| formula | symmetry | case | lab value | functional | remark | result |
|---|---|---|---|---|---|---|
| α-mercury diiodide | #137 | - | HgI2 (phase not stated): electron mass = 0.39 m_e (along c, polaron mass, at 5 K or lower, cyclotron resonance) | r2SCAN+D4 | - | mean electron mass 0.21 electron masses |
| MnGa2O4 | Fd-3m | - | ordered moment = 3.6 μB (spinel, for Mn, Mn2+ on tetrahedral A sites, neutron diffraction) | DFT (LDA) | - | largest spin moment on one atom 4.114 μB |
| Sn3S2Se | P-3m1 | +1% uniaxial strain along [11-20] | - | PET-MAD-S 1.6 (machine-learned potential) | - | energy relative to the unstrained cell 0.439 meV/atom; uniaxial stress, positive in tension 0.559 GPa |
| Ruddlesden-Popper distrontium titanate | #139 | - | volume = 13.58 Å³/atom (diffraction) | PET-OMAD-S (machine-learned potential) | - | volume 13.4 Å³ per atom |
| Co3Ni4Ag | #10 | keeping the Co3Ni4Cu lattice | - | WC | - | density of states within about 0.2 eV of the Fermi level 1.213 states/eV per atom; spin polarisation near the Fermi level -73.17 %; largest spin moment on one atom 1.707 μB |
| Mo4SSeTe6 | P3m1 | +3% biaxial strain in the (10-10) plane | - | rev-vdW-DF2 | - | lattice constant c 28.27 Å; density 7.010 g/cm³; mean distance to the nearest neighbour 2.646 Å; shortest distance from Mo to its first shell of neighbours 2.457 Å; longest distance from Mo to its first shell of neighbours 2.752 Å; strain normal to the (10-10) plane -0.933 % |
| antiperovskite CdCNi3 | - | - | - | DFT-PBEsol | - | lowest optical phonon at the zone centre (negative if imaginary) 126.8 cm⁻¹ |
| ScGe2SbSe5 | #156 | - | - | rev-vdW-DF2 | - | lattice constant a 3.961 Å; lattice constant c 15.98 Å; density 5.406 g/cm³; mean distance to the nearest neighbour 2.745 Å; shortest distance from Ge to its first shell of neighbours 2.750 Å; longest distance from Ge to its first shell of neighbours 2.899 Å |
| 2H-molybdenum(IV) telluride | #194 | - | volume = 24.96 Å³/atom (diffraction) | vdW-DF-cx | - | volume 25.5 Å³ per atom |
| Cu2MnHfF8 | #82 | - | - | PBE+U | - | lattice constant a 5.429 Å; lattice constant c 10.16 Å |
| hexagonal lanthanum sesquioxide | - | - | a = 3.937, c = 6.132 Å (P-3m1 lanthanum oxide, powder XRD), density = 6.48 g/cm³ (hexagonal, X-ray cell dimensions) | DFT-PBE | - | lattice constant a 3.940 Å; lattice constant c 6.188 Å; density 6.502 g/cm³; mean distance to the nearest neighbour 2.444 Å |
| ordered InP0.5Sb0.5 | #156 | P = 3 GPa | - | DFT (LDA) | - | lowest optical phonon at the zone centre (negative if imaginary) 26.72 cm⁻¹ |
| Ga2AlInAsBi3 | Cm | +2% uniaxial strain along [010] | - | DFT-PBE | doubtful | density of states within about 0.2 eV of the Fermi level 0.067 states/eV per atom |
| La2RuAlO6 | #87 | +1% equibiaxial strain in (001) | - | revTPSS | - | net moment 0.10 μB per atom |
| MoNb2N3 | #71 | - | - | DFT-PBEsol | - | density of states within about 0.2 eV of the Fermi level 0.580 states/eV per atom |
| ordered Cd0.5Hg0.5S0.5Te0.5 | #156 | [0001] axis strained uniaxially by +1% | - | PBE+D3(BJ) | without LO-TO splitting | top optical phonon 251 cm⁻¹ |
| HfVSe4 | C2/m | - | - | r2SCAN+rVV10 | - | density of states within about 0.2 eV of the Fermi level 0.321 states/eV per atom; spin polarisation near the Fermi level 59.63 %; largest spin moment on one atom 1.459 μB |
| SnGeO3 | C2/m | -0.75% biaxial strain in the (001) plane | - | r2SCAN+D3(BJ) | - | lattice constant a 13.93 Å; lattice constant b 2.951 Å; lattice constant c 7.451 Å; density 5.874 g/cm³; mean distance to the nearest neighbour 1.927 Å; shortest distance from Sn to its first shell of neighbours 2.099 Å |
| AlB3N4 | #44 | - | - | rev-vdW-DF2 | doubtful: it includes the strain energy of another functional's geometry | energy of formation -0.92 eV per atom |
| TiSTe | #186 | - | - | PBE+D3(BJ) | - | elastic constant C44 7.47 GPa; Poisson's ratio (Hill average) 0.338 |
| Sr2ZrSnO6 | #87 | - | - | DFT (LDA) | doubtful | hole mass (harmonic mean over directions) 2.347 m_e |
| ordered In0.5Al0.5Te | #166 | [11-20] axis strained uniaxially by -2.4% | - | DFT-PBE | - | density of states within about 0.2 eV of the Fermi level 0.180 states/eV per atom; mean Fermi velocity 6.725 10⁵ m/s; energy relative to the unstrained cell 2.385 meV/atom; uniaxial stress, positive in tension -1.167 GPa |
| MnAl4 | #229 | - | MnAl4 (phase not stated): density = 3.624 g/cm³ (X-ray) | DFT-PBE | - | density 3.044 g/cm³; mean distance to the nearest neighbour 2.434 Å; lattice constant a 5.622 Å; mean distance from the Al site to its 2 nearest neighbours 2.434 Å |
| ordered In0.6Al0.4Sb | #44 | - | - | PBE0@PBE | - | computed smallest direct gap 1.425 eV |
| BiSbS3 | - | freestanding sheet, +1.6% in-plane biaxial strain | - | BLYP | - | electron affinity 4.89 eV |
| Zn4Sb2S | #123 | - | - | DFT-PBEsol | doubtful | density of states within about 0.2 eV of the Fermi level 0.350 states/eV per atom |
| LuNiP | #194 | - | - | DFT-PBE | - | volume 16.0 Å³ per atom |
| TiBiFe2O6 | #146 | P = 9 GPa | - | DFT-PBE | - | volume 11.1 Å³ per atom |
| NaCu3Ru2S6 | #12 | - | - | DFT-PBE | - | shortest distance from Na to its first shell of neighbours 2.800 Å; longest distance from Na to its first shell of neighbours 2.867 Å |
| Sc3Ga2AlN6 | Cm | +1.6% biaxial strain in the (100) plane, other dimensions held | - | DFT (r2SCAN) | - | computed band gap 2.63 eV |
| ordered Ga2Sb0.5P1.5As | #8 | +1% equibiaxial strain in (001) | - | DFT-PBEsol | doubtful: the gap is so narrow that the bands may be crossed or inverted | computed smallest direct gap 0.510 eV |
| GeWS3Se | #156 | - | - | rev-vdW-DF2 | - | volume 19.7 Å³ per atom |